Calculations on Fe3IrN (space group Pm-3m, no. 221) with PBEsol+SOC yield a density of states within about 0.2 eV of the Fermi energy of 1.064 states/eV per atom, a largest atomic spin magnetic moment of 2.157 μ_B and a magnitude of the largest atomic orbital magnetic moment of 0.129 μ_B.

Calculations on Sn4S3Te (space group C2/m, no. 12) with DFT (r2SCAN) yield an atomic volume of 26.4 Å^3/atom.

Calculations on La4Ti3O12 (space group R-3, no. 148) (-1% (11-20) biaxial strain) with PET-MAD-S 1.6+D3(BJ) (machine-learned potential) yield an atomic volume of 12.0 Å^3/atom. Experiment gives unstrained La4Ti3O12 (R-3) a volume of 12.33 Å³/atom (diffraction).

Calculations on NbCuAl (space group Imma) with DFT (r2SCAN) yield an atomic volume of 14.5 Å^3/atom.

Calculations on CeY3Rh4P4 (space group C2, no. 5) (+1% (001) biaxial strain) with PET-OMat-S (machine-learned potential) yield an atomic volume of 19.0 Å^3/atom.

With hybrid DFT (HSE06), we obtain for Co8P8Te5Se3 (space group P1) (-1% biaxial strain in the (001) plane) a calculated min. direct gap of 1.368 eV and a harmonic average of the effective mass of holes over crystal directions of 0.374 mₑ.

Calculations on Ba2AgSbO6 (space group I4/m, no. 87) ([001] axis strained uniaxially by -1.2%) with hybrid DFT (HSE06) yield a strain energy of 0.582 meV/atom and a tension-positive uniaxial stress of -1.043 GPa.

Calculations on Ti2Co (space group I4/mcm, no. 140) with SCAN (remark: doubtful: it includes the strain energy of another functional's geometry) yield a formation enthalpy of -0.28 eV/atom.

With mBEEF, we obtain for Mg2Au2Ga (space group Immm, no. 71) a density of states within about 0.2 eV of the Fermi energy of 0.268 states/eV per atom.

With MACE-MPA-0 (machine-learned potential), we obtain for Sc4In3Ge (space group Pmm2) a formation enthalpy of -0.43 eV/atom.

With DFT (r2SCAN), we obtain for CdAuGa (space group Pnma, no. 62) a volumetric mass density of 11.02 g/cc, a mean NN distance of 2.737 Å, a cell parameter a of 6.766 Å, a length of lattice vector b of 3.986 Å, a lattice parameter c of 8.476 Å and an average of the 16 shortest interatomic distances from the Cd site of 3.269 Å.

With DFT (r2SCAN), we obtain for Ag3P11 (space group Cm, no. 8) (-3% (001) biaxial strain) a calculated band-gap energy of 0.88 eV.

Calculations on La2MoO6 (space group Ccce) with r²SCANh yield a calculated band-gap energy of 3.71 eV. In experiments on La2MoO6 (I-42m), the band gap is 3.65 eV (powder, absorption edge from reflection spectrum).

With DFT (r2SCAN), we obtain for lithium niobate (space group R-3c, no. 167) (same cell size and shape as LiUO3) a second-order elastic constant C33 of 204.5 GPa, a second-order elastic constant C44 of 97.97 GPa, a Voigt-Reuss-Hill Poisson ratio ν_VRH of 0.024, a longitudinal sound speed in the polycrystalline material of 6.389 km/s, a polycrystalline transverse sound velocity of 4.461 km/s and a Debye temperature from elastic wave velocities of 616.2 K. In the lab, unstrained LiNbO3 (R3c) shows a Poisson's ratio of 0.25, a longitudinal speed of sound of 6.57 km/s (acoustic velocity for backward Brillouin scattering) and a Debye temperature of 503 K. In the lab, unstrained LiNbO3 (trigonal, R3c) shows a transverse speed of sound of 3.777 km/s (single crystal, 293 K, Hill average of single-crystal constants, adiabatic, resonance).

With PET-OMat-S (machine-learned potential), we obtain for As3Al2N3P2 (space group Cm, no. 8) a minimum optical phonon frequency ω_min at the Γ point (imaginary modes negative) of 52.81 cm⁻¹.

Calculations on Hg4SrAs2 (space group R-3m) with DFT (r2SCAN) yield a formation enthalpy of -0.20 eV/atom.